DFT results

ZrSiC2 in P3m1, -0.8% biaxial strain in the (0001) plane | PET-OMat-S (machine-learned potential) | volume: 13.3 Å³ per atom
Zn4SSeTe2 in Pm, no. 6, at 1.5 gigapascals | SevenNet-0 (machine-learned potential) | volume: 24.8 Å³ per atom
CrGeTe2 in Pnnm, no. 58, +0.8% equibiaxial strain in (001) | PET-OMat-S (machine-learned potential) | volume: 26.1 Å³ per atom
W3Pt in Pm-3m, no. 221 | GGA-PBE | volume: 15.9 Å³ per atom
ZnAl2SiO6 in P-3m1, no. 164, at 4.5 gigapascals | PBE+D3(BJ) | volume: 9.8 Å³ per atom
FeCoPt2 in Pmmm, no. 47 | EAM (force field) | volume: 12.8 Å³ per atom
Sr2NbTiO6 in P4/mmm, no. 123 | PET-OMAD-S (machine-learned potential) | volume: 12.4 Å³ per atom
Co3Ag3Sn2 in Pmm2, no. 25, -2% equibiaxial strain in (100) | GGA-PBE | volume: 16.1 Å³ per atom
B2NP in R3m | MACE-MPA-0 (machine-learned potential) | volume: 9.0 Å³ per atom
CaFeOS in Cmc21, no. 36 | MACE-MPA-0 (machine-learned potential) (remark: doubtful: it relaxed to a cell whose proportions differ from the given one's by over 8%) | volume: 18.2 Å³ per atom; vs measured: CaFeOS (P63mc): volume = 17.29 Å³/atom (293 K, diffraction)
BaSrZr2O6 in P4/mmm | r2SCAN meta-GGA | volume: 14.6 Å³ per atom
ScTaO4 in P-4m2, no. 115 | GGA-PBE | volume: 10.7 Å³ per atom